First-principles data

Within LDA, the (001) surface of β-Hg [I4/mmm] (13.3 Å film) is found to have a work function Φ of 3.51 eV. Measurements on Hg (solid) find a work function of 4.49 eV (bulk, stated for liquid or solid).
Within r2SCAN, Sn substituting for Ge (site 2 of 2) in CaMgGe2Si2 [R3m] (1 in 8) is found to have a DOS within ~0.4 eV of EF of 0.177 states/eV per atom.
Within PBEsol, a neutral silicon-on-cobalt antisite (Si(Co)) in CaF2-type CoSi₂ (supercell of 24 atoms, under cobalt-rich conditions) is found to have an E_form of 3.26 eV.
ordered InSe₀.₅S₀.₅ [No. 31] was studied in PBEsol, where its conduction-band effective mass equals 0.21 m_0.
Within PBEsol, In4GaBP3As3 [Cm] is found to have a calculated electronic band gap of 0.21 eV.
B substituting for C (next to 4 Ti and 2 W) in Ti3WC2 [Ima2] (1 in 8) was studied in r2SCAN, where its energy of substitution equals 0.74 eV.
Within revPBE+D3(BJ), triclinic CaGe₂O₅ (remark: doubtful: it includes the strain energy of another functional's geometry) is found to have a formation energy of -2.11 eV/atom.
intermetallic AlNi [No. 166] was studied in PBE, where its a equals 4.091 Å, its unit-cell parameter c equals 5.012 Å, its ρ_calc equals 5.877 g/cc, its mean distance to the closest neighbouring atom equals 2.505 Å and its mean separation ⟨d⟩ between aluminum and its 8 closest neighbors equals 2.505 Å. Experiment gives AlNi (B2, Pm-3m) a density of 5.9 g/cm³ (approximate).
Within PBE, the (112̄0) face of cesium oxide (Cs₂O) [No. 166] (film thickness 6.4 Å) is found to have a mean distance to the closest neighbouring atom of 2.641 Å, a film thickness (nucleus to nucleus) of 4.471 Å and a min. internuclear distance of 2.545 Å.
The (001) face of iron boride (FeB) [No. 62] (film thickness 4.0 Å) was studied in PBE (remark: doubtful: it includes the strain energy of another functional's geometry), where its γ_surf equals 2.67 J m-2.
Within PBEsol, Al substituting for Ni in Mo6RuNi [Pm-3] (1 in 4) is found to have an a of 4.892 Å, a mean distance between the dopant and its 12 nearest neighbours of 2.752 Å and a volume change per atom of 0.608 %.
The (110) surface of Ti [Fm-3m] (18.6 Å film) was studied in WC, where its work function Φ equals 2.67 eV. Experiment gives Ti (P63/mmc) a work function of 4.33 eV (clean surface in vacuum).
Within MACE-MPA-0 (machine-learned potential), Ag substituting for Ni in NiB [Cmcm] (1 in 12) is found to have an energy of substitution of 3.19 eV.
the (100) BSbO₄ surface [No. 82] (film thickness 4.8 Å) was studied in r2SCAN, where its conduction band minimum below the vacuum level equals 2.63 eV.
Within r²SCAN+D4, the (11-20) surface of Al2NP [P3m1] (12.2 Å film) is found to have a calculated min. direct gap of 1.167 eV.
A 2D sheet of ordered In₀.₂₅Ga₀.₇₅Se [No. 8] (2 ML) was studied in LDA (remark: doubtful), where its conduction band minimum below the vacuum level equals 4.26 eV.
ordered Sn₀.₅Ge₀.₃Si₀.₂ [No. 8] was studied in PBE, where its formation energy equals 0.09 eV/atom.
Within PBE+D3(BJ), the (110) surface of theta-Al2O3 [C2/m] (5.7 Å film) is found to have a calculated min. direct gap of 3.940 eV. Measurements on bulk Al2O3 (sapphire, R-3c) find a band gap of 9.0 eV.
the (110) rutile HfO₂ surface [No. 136] (film thickness 13.8 Å) was studied in HSE06, where its conduction band minimum below the vacuum level equals 3.06 eV. In the lab, HfO2 (phase not stated) shows an electron affinity of 2.7 eV.
Within B3LYP, a neutral native boron interstitial (Bᵢ) in BN [No. 187] (36-atom supercell) is found to have a calculated largest gap near EF of 2.097 eV, a calculated energy gap between occupied and unoccupied states of 2.097 eV, a total spin magnetic moment of the cell of 1 μ_B and a max. atomic spin moment ms of 0.279 μ_B. In experiments on undoped BN (P-6m2), the optical gap is 6.04 eV (deep-UV cryogenic micro-photoluminescence of the exciton).
Within PBE+D3(BJ), a neutral molybdenum vacancy (V(Mo)) (site 3 of 4) in ordered MoS₁.₇₅Se₀.₂₅ [No. 156] (relative to the pure elements, supercell of 48 atoms) is found to have an E_form of 5.77 eV.
ordered In₀.₅Al₀.₅N [No. 156] was studied in PET-OMAD-S (machine-learned potential), where its average volume per atom equals 12.9 A^3/atom.
Hf2TiMoC4 [C2/m] was studied in PBEsol, where its a equals 10.45 Å, its unit cell dimension b equals 3.148 Å, its unit-cell parameter c equals 5.453 Å, its ρ_calc equals 10.32 g/cc, its mean distance to the closest neighbouring atom equals 2.202 Å and its cell angle beta (conventional cell) equals 100.1 degrees.
Within PBEsol, ordered NbAs₀.₅P₀.₅ [No. 44] is found to have a ⟨vF⟩ of 3.206 10⁵ m/s.
Within PET-OMat-S (machine-learned potential), a neutral scandium-on-silicon antisite (Sc(Si)) in scandium iridium silicide (Sc₄Ir₇Si₆) [No. 229] (relative to the pure elements, supercell of 34 atoms) is found to have an E_form of 1.16 eV.
Within HSE06@PBE, the (110) 3C-SiC surface [No. 216] (H-terminated 10.8 Å slab) is found to have a calculated min. direct gap of 2.843 eV. As measured, bulk SiC (3C, F-43m) has a smallest direct gap of 6.0 eV (298 K).
LiZnPS₄ [No. 82] was studied in HSE06@PBE, where its calculated electronic band gap equals 3.80 eV. Experiment gives it an optical gap of 3.38 eV (at an unstated temperature).
The (111) surface of bcc Fe [Im-3m] (5.7 Å film) was studied in PBEsol, where its work function Φ equals 4.03 eV. When it is measured, the work function is 4.81 eV ((111) face).
Within PET-OMat-S (machine-learned potential), the (110) surface of rock-salt SrSe [Fm-3m] (11.0 Å film) is found to have a γ_surf of 0.71 J m-2.
A 2D sheet of Cd₂SbPS₆ was studied in HSE06 (remark: doubtful), where its conduction band minimum below the vacuum level equals 4.14 eV.
A 2D sheet of beta-GaSe [No. 194] (4 ML) was studied in PBE+D3(BJ), where its valence band maximum below the vacuum level equals 5.24 eV. Experimentally, GaSe (P-6m2) has an ionisation energy of 5.4 eV (ultraviolet photoemission in ultrahigh vacuum).
Within PBEsol, the (100) surface of D023 ZrAl3 [I4/mmm] (4.0 Å film) is found to have a γ_surf of 1.87 J m-2.